crystal & space group & system & experiment & theory & remark & result \\
\hline
AgInOSe & Pmm2 & - & - & MACE-MPA-0 (machine-learned potential) & doubtful: it includes the strain energy of another functional's geometry & formation energy -0.32 eV per atom \\
PbTiO$_{2}$S & Pmm2 & at a pressure of 3 GPa & - & DFT (PBEsol) & - & volume 15.1 Å³ per atom \\
Fe4Ni & I4/mmm & - & - & DFT (PBE) & - & density of states within about 0.2 eV of the Fermi level 0.799 states/eV per atom; spin polarisation near the Fermi level -25.77 %; largest spin moment on one atom 2.474 μB \\
SnSi5C6 & Cm & - & - & GFN1-xTB (tight binding) & - & hole mass (harmonic mean over directions) 0.774 m_e; shear modulus (Hill average) 123.3 GPa; Young's modulus (Hill average) 305.5 GPa; Poisson's ratio (Hill average) 0.239; Vickers hardness (empirical estimate) 18.62 GPa \\
Ba2ZrPbO6 & P4/mmm & +3% uniaxial strain along [001], other dimensions held & - & DFT (PBE) & - & calculated smallest direct gap 0.588 eV \\
W$_{3}$Hf$_{2}$Si$_{10}$ & C2/m & - & - & DFT (PBE) & doubtful: it includes the strain energy of another functional's geometry & formation energy -0.30 eV per atom \\
Ta$_{4}$ZrN$_{5}$ & P$\bar{6}$m2 & - & - & r2SCAN meta-GGA & - & density 13.27 g/cm³; mean distance to the nearest neighbour 2.226 Å; lattice constant a 2.970 Å; lattice constant c 14.50 Å; mean distance from the Zr site to its 6 nearest neighbours 2.316 Å \\
Mg & Fm-3m & - & Mg (P63/mmc): shear modulus = 17 GPa (298 K, annealed); Mg (hcp, P63/mmc): Young's modulus = 45 GPa (298 K) & DFT (PBEsol) & - & density of states within about 0.2 eV of the Fermi level 0.470 states/eV per atom; mean Fermi velocity 11.37 10⁵ m/s; shear modulus (Hill average) 15.42 GPa; Young's modulus (Hill average) 40.61 GPa; elastic constant C11 46.74 GPa; elastic constant C12 31.91 GPa \\
tetragonal CsAuI3 & I4/mmm & +2.4% biaxial strain in the (100) plane & unstrained CsAuI3 (I4/mmm): volume = 41.49 Å³/atom (297 K, diffraction) & DFT (PBE) & - & volume 46.2 Å³ per atom \\
1T-LiTiS2 & P-3m1 & - & - & revTPSS & - & density of states within about 0.2 eV of the Fermi level 0.497 states/eV per atom; mean Fermi velocity 3.822 10⁵ m/s \\
Sb$_{2}$RuCoO$_{6}$ & P4mm & at a pressure of 2 GPa & - & rev-vdW-DF2 & - & volume 12.3 Å³ per atom \\
LiFeMn$_{2}$O$_{6}$ & R3 & - & - & r2SCAN meta-GGA & - & net magnetic moment 0.10 μB per atom \\
Mg2AsBr & No. 160 & - & - & MACE-MPA-0 (machine-learned potential) & without LO-TO splitting & highest zone-center phonon frequency 332 cm⁻¹ \\
BaSr$_{2}$MgGe$_{2}$O$_{8}$ & P$\bar{3}$m1 & -1.5% isotropic strain within the (0001) plane & - & SevenNet-l3i5 (machine-learned potential) & - & energy relative to the unstrained cell 3.970 meV/atom; mean in-plane stress, positive in tension -3.022 GPa \\
ScAlO$_{3}$ & Cm & ε_[001] = -2.4%, uniaxial & - & DFT (PBE) & - & mean electron effective mass 0.82 electron masses \\
Ga$_{2}$PAs & Pmn2$_{1}$ & +1% isotropic strain within the (001) plane & - & MACE-MPA-0 (machine-learned potential) & - & energy relative to the unstrained cell 1.539 meV/atom; mean in-plane stress, positive in tension 1.093 GPa \\
Cs$_{2}$ZrF$_{4}$Br$_{2}$ & P4/mmm & under uniaxial strain of +2% in the [001] direction, other dimensions fixed & - & SCAN & doubtful: it includes the strain energy of another functional's geometry & energy relative to the unstrained cell 3.581 meV/atom \\
rock-salt CdS & Fm-3m & - & CdS (P63mc): band gap = 2.42 eV & HSEsol & - & calculated band gap 1.11 eV \\
LaAlGe & I4$_{1}$md & - & volume = 23.23 Å³/atom (diffraction) & DFT (PBE) & - & volume 23.7 Å³ per atom \\
LiBiHf$_{2}$O$_{6}$ & P4/mmm & - & - & WC & doubtful: it includes the strain energy of another functional's geometry & formation energy -2.64 eV per atom \\
NiFe & C2/m & under uniaxial strain of +1.6% in the [001] direction, other dimensions fixed & unstrained Fe0.5Ni0.5 (alloy, Fm-3m): saturation moment per atom = 1.65 μB (magnetisation) & DFT (PBE) & - & net magnetic moment 1.64 μB per atom \\
GaNi$_{2}$Cu & Fm$\bar{3}$m & - & - & DFT (PBEsol) & - & density of states within about 0.2 eV of the Fermi level 0.584 states/eV per atom; mean Fermi velocity 4.904 10⁵ m/s \\
WTi2 & I4/mmm & +0.75% biaxial strain in the (001) plane & - & EAM (force field) & - & energy relative to the unstrained cell 0.887 meV/atom; mean in-plane stress, positive in tension 1.149 GPa \\
Cu$_{2}$NiBi & Fm$\bar{3}$m & - & - & r²SCAN+rVV10 & - & formation energy 0.37 eV per atom \\